Simulation summary

| compound | space group | system | theory | remark | result | lab value |
|---|---|---|---|---|---|---|
| NiFe | - | (110) film, slab thickness ca. 9 Å, Miller indices {100} referred to the underlying cubic lattice | DFT-LDA | - | density of states within about 0.2 eV of the Fermi energy 0.957 states/eV per atom; spin polarisation of the electronic states near the Fermi level -36.46 %; maximum local spin moment 2.915 μB | - |
| PtCrSb<sub>2</sub> | - | (10-10) film, thickness ≈ 7 Å, P substituted for the outermost Sb | DFT-LDA | - | work function Φ 5.04 eV | - |
| Pt<sub>3</sub>Se<sub>2</sub>S<sub>4</sub> | - | sheet | GFN1-xTB (tight binding) | doubtful: the cell and its end members may not have kept one structure | mixing energy relative to isostructural PtSe<sub>2</sub> and PtS<sub>2</sub> sheets -10.31 meV/atom | - |
| MoAsI | P6<sub>3</sub>mc | neutral I on the As site (IAs), supercell of 24 atoms | rev-vdW-DF2 | - | avg. 1NN radial relaxation around the defect (+ outward, − inward) 0.199 angstrom; maximum host-atom displacement 0.246 angstrom | - |
| HfTiO<sub>4</sub> (hafnium titanate) | Pmn2<sub>1</sub> | (100) surface, d<sub>slab</sub> = 5.8 Å | DFT (PBE) | - | electron affinity 3.44 eV | - |
| Li2AgSb | Cmcm | Ge substituting for Sb, 1 in 8 | WC | doubtful | total spin magnetic moment of the cell 0.498 μB; maximum local spin moment 0.137 μB | - |
| Cd<sub>2</sub>Zn<sub>3</sub>S<sub>3</sub>Se<sub>2</sub> | R3m | (11-20) surface, d<sub>slab</sub> = 5.9 Å | LAK | - | electron affinity 3.51 eV | - |
| Cu2O | Pn-3m | (111) surface, 4.9 Å film | DFT-LDA | - | IP 5.56 eV | ionisation energy = 5.78 eV ((111) face, 90 K, 6 eV laser photoemission) |
| PtCuAl<sub>3</sub> | P3m1 | - | EAM (force field) | doubtful: it relaxed to a cell whose proportions differ from the given one's by over 8% | lowest zone-centre optic mode frequency (negative when imaginary) 61.57 1/cm | - |
| WMo<sub>3</sub>S<sub>8</sub> | Pmm2 | neutral S vacancy defect (VS) (site 1 of 4), supercell of 24 atoms | PBE+D3(BJ) | - | avg. 1NN radial relaxation around the defect (+ outward, − inward) -0.026 angstrom; maximum host-atom displacement 0.039 angstrom | - |
| Ga<sub>5</sub>AlP<sub>2</sub>NAs<sub>3</sub> | Pm | - | SCAN | doubtful: it includes the strain energy of another functional's geometry | ΔH<sub>f</sub> -0.34 eV atom⁻¹ | - |
| Ta2O5 | Cmmm | (010) surface, 13.0 Å film | HSE06@PBE | - | electron affinity 4.03 eV | Ta2O5 (phase not stated): electron affinity = 3.3 eV |